crystal  space group  system  theory  V/N [Å³ per atom]  experiment
O2 Pb1 Sn1  Pmma  -  r²SCAN+rVV10  18.7  -
KCuFeSe2  Cccm  -  r²SCAN+rVV10  21.5  -
Cs1 F7 Sb2  C2/m  -  r²SCAN  19.3  Cs1 F7 Sb2 (C2/c): volume = 18.57 Å³/atom (diffraction)
As2 K2 W1  Ibam  -  r²SCAN  30.3  -
Cs2CdCoO4  I-4  -  r²SCAN  19.7  -
Ni2Sb3Te  P21  -  r²SCAN  20.8  -
Ag3 Cu1 O4 V1  P-1  -  r²SCAN+rVV10  14.1  -
Br2 Ni2 Se1  P63/mmc  -  r²SCAN+rVV10  20.3  -
Ga1 In1 Ru4 Sc12  Immm  -  r²SCAN  20.9  -
Cd2NiWO6  R-3  -  r²SCAN+U  11.5  -
As2 Nb1 Sc1  P63/mmc  nonmagnetic calculation  r²SCAN  18.9  -
NiV5N4  P-6m2  -  GGA-PBE  9.4  -
Cl6 Re1 V1  P31m  -  r²SCAN+rVV10  23.7  -
Li1 Lu2 Na1 O4  I-4m2  -  HSE  12.4  -
As1 P1 U1  P4/nmm  -  r²SCAN  20.6  -
Al1 Si1 Te3  P-31m  -  r²SCAN+rVV10  29.2  -
ZnCrO4  I-4  -  r²SCAN+U  18.9  -
Rb3AsSe4  Pnma  -  r²SCAN+rVV10  33.8  -
Co3 Sb2 Zr2  P-4m2  -  r²SCAN  16.9  -
Bi2 Cd2 K1  I4/mmm  -  r²SCAN+rVV10  31.6  -
TmVTeO6  P-421m  -  r²SCAN+rVV10  12.8  -
Li4 Pb1  R-3m  -  r²SCAN  18.7  -
I2 Sr1  Pnma  -  r²SCAN+rVV10  42.3  volume = 42.38 Å³/atom (diffraction)
F14 Mn5  P-1  -  r²SCAN+U  13.0  -